{"formula": "W3RuS4", "sg": "P-1", "xc": "PBEsol", "remark": "without LO-TO splitting", "maximum zone-center phonon frequency (no LO-TO splitting) [cm^-1]": 478}
{"formula": "HgZn6S7", "sg": "R3m", "xc": "PET-MAD-S 1.6 (machine-learned potential)", "remark": "without LO-TO splitting", "maximum zone-center phonon frequency (no LO-TO splitting) [cm^-1]": 346}
{"formula": "Cu2AgAsSe4", "sg": "I-42m, tetragonal", "xc": "HSE06", "remark": "without LO-TO splitting", "maximum zone-center phonon frequency (no LO-TO splitting) [cm^-1]": 273}
{"formula": "ordered Li0.5Na0.5AlSe2", "sg": "I-42m, tetragonal", "xc": "PET-MAD-S 1.6 (machine-learned potential)", "remark": "without LO-TO splitting", "maximum zone-center phonon frequency (no LO-TO splitting) [cm^-1]": 420}
{"formula": "Ag3Ni12Fe", "sg": "P4/mmm, tetragonal", "xc": "PET-OMat-S (machine-learned potential)", "remark": "without LO-TO splitting", "maximum zone-center phonon frequency (no LO-TO splitting) [cm^-1]": 276}
{"formula": "CO2", "sg": "P42/mnm, tetragonal", "case": "under 0.5 GPa", "xc": "r2SCAN+D3(BJ)", "remark": "without LO-TO splitting", "maximum zone-center phonon frequency (no LO-TO splitting) [cm^-1]": 2372, "expt.": "CO2 (alpha-CO2 (cubic), Pa-3): highest zone-centre phonon 2344 cm⁻¹ (film, 65 K, infrared transmission spectroscopy)"}
{"formula": "ZnSn2Se3", "sg": "I4/mmm", "xc": "PET-OMat-S (machine-learned potential)", "remark": "without LO-TO splitting", "maximum zone-center phonon frequency (no LO-TO splitting) [cm^-1]": 196}
{"formula": "AlGa3Sn4O14", "sg": "P1", "xc": "SevenNet-0 (machine-learned potential)", "remark": "without LO-TO splitting", "maximum zone-center phonon frequency (no LO-TO splitting) [cm^-1]": 793}
{"formula": "Al6CoWMo", "sg": "P2, monoclinic", "xc": "PET-OMat-S (machine-learned potential)", "remark": "without LO-TO splitting", "maximum zone-center phonon frequency (no LO-TO splitting) [cm^-1]": 417}
{"formula": "CuBa2LiSb2", "sg": "P-6m2, hexagonal", "xc": "PET-OMat-S (machine-learned potential)", "remark": "without LO-TO splitting", "maximum zone-center phonon frequency (no LO-TO splitting) [cm^-1]": 358}
{"formula": "rock-salt AmP", "xc": "HSE06", "remark": "doubtful; without LO-TO splitting", "maximum zone-center phonon frequency (no LO-TO splitting) [cm^-1]": 188}
{"formula": "W5Ta2", "sg": "R-3m, rhombohedral", "xc": "PET-MAD-S 1.6 (machine-learned potential)", "remark": "without LO-TO splitting", "maximum zone-center phonon frequency (no LO-TO splitting) [cm^-1]": 173}
{"formula": "GaNiSe2", "sg": "P-4m2, tetragonal", "xc": "PET-OMat-S (machine-learned potential)", "remark": "without LO-TO splitting", "maximum zone-center phonon frequency (no LO-TO splitting) [cm^-1]": 243}
{"formula": "InGeP", "sg": "Cm, monoclinic", "xc": "PBEsol", "remark": "without LO-TO splitting", "maximum zone-center phonon frequency (no LO-TO splitting) [cm^-1]": 283}
{"formula": "Pb4Fe4LaCa", "sg": "P4/mmm, tetragonal", "xc": "SevenNet-0 (machine-learned potential)", "remark": "without LO-TO splitting", "maximum zone-center phonon frequency (no LO-TO splitting) [cm^-1]": 221}
{"formula": "TaW4Mo4", "sg": "I4/mmm", "xc": "EAM (force field)", "remark": "without LO-TO splitting", "maximum zone-center phonon frequency (no LO-TO splitting) [cm^-1]": 246}
{"formula": "FeCoF6", "sg": "R-3", "xc": "PBEsol", "remark": "without LO-TO splitting", "maximum zone-center phonon frequency (no LO-TO splitting) [cm^-1]": 537}
{"formula": "Ru6AgPt", "sg": "P2/m, monoclinic", "xc": "PBEsol", "remark": "without LO-TO splitting", "maximum zone-center phonon frequency (no LO-TO splitting) [cm^-1]": 249}
{"formula": "SnCaSeO6", "sg": "P312, trigonal", "xc": "PBEsol", "remark": "without LO-TO splitting", "maximum zone-center phonon frequency (no LO-TO splitting) [cm^-1]": 661}
{"formula": "MgHg3Se3Te", "sg": "Amm2", "xc": "PET-OMat-S (machine-learned potential)", "remark": "without LO-TO splitting", "maximum zone-center phonon frequency (no LO-TO splitting) [cm^-1]": 234}
{"formula": "ordered Sn0.5Ge0.5Se0.5Te0.5", "sg": "R3m, rhombohedral", "xc": "rVV10", "remark": "without LO-TO splitting", "maximum zone-center phonon frequency (no LO-TO splitting) [cm^-1]": 166}
{"formula": "TaTi5Fe4Cu2", "sg": "I4/mmm", "xc": "EAM (force field)", "remark": "without LO-TO splitting", "maximum zone-center phonon frequency (no LO-TO splitting) [cm^-1]": 297}
{"formula": "BiLa2As", "sg": "P4/mmm, tetragonal", "xc": "PBEsol", "remark": "without LO-TO splitting", "maximum zone-center phonon frequency (no LO-TO splitting) [cm^-1]": 155}
{"formula": "Au2KAsO4", "sg": "I222, orthorhombic", "xc": "MACE-MPA-0 (machine-learned potential)", "remark": "without LO-TO splitting", "maximum zone-center phonon frequency (no LO-TO splitting) [cm^-1]": 688}
{"formula": "Al4Ni2CoIr", "sg": "I4mm, tetragonal", "xc": "PET-OMat-S (machine-learned potential)", "remark": "without LO-TO splitting", "maximum zone-center phonon frequency (no LO-TO splitting) [cm^-1]": 369}
{"formula": "Ag2SbOF5", "sg": "Imm2, orthorhombic", "xc": "PBEsol", "remark": "without LO-TO splitting", "maximum zone-center phonon frequency (no LO-TO splitting) [cm^-1]": 728}
{"formula": "HgSnPb2Te4", "sg": "P2/m, monoclinic", "xc": "MACE-MPA-0 (machine-learned potential)", "remark": "without LO-TO splitting", "maximum zone-center phonon frequency (no LO-TO splitting) [cm^-1]": 101}
{"formula": "V3C2", "sg": "Cmcm, orthorhombic", "xc": "HISS", "remark": "without LO-TO splitting", "maximum zone-center phonon frequency (no LO-TO splitting) [cm^-1]": 840}
{"formula": "UBi2O6", "sg": "P-3m1", "case": "+1.5% biaxial strain in the (0001) plane", "xc": "PBEsol", "remark": "without LO-TO splitting", "maximum zone-center phonon frequency (no LO-TO splitting) [cm^-1]": 637}
{"formula": "PtPu", "sg": "R-3m, rhombohedral", "xc": "r²SCAN", "remark": "not the ground state; doubtful; without LO-TO splitting", "maximum zone-center phonon frequency (no LO-TO splitting) [cm^-1]": 119}
{"formula": "Au3Cr", "sg": "Pm-3m, cubic", "xc": "r²SCAN", "remark": "without LO-TO splitting", "maximum zone-center phonon frequency (no LO-TO splitting) [cm^-1]": 177}
{"formula": "TbMn4Au", "sg": "F-43m", "xc": "PET-OMat-S (machine-learned potential)", "remark": "not the ground state; without LO-TO splitting", "maximum zone-center phonon frequency (no LO-TO splitting) [cm^-1]": 210}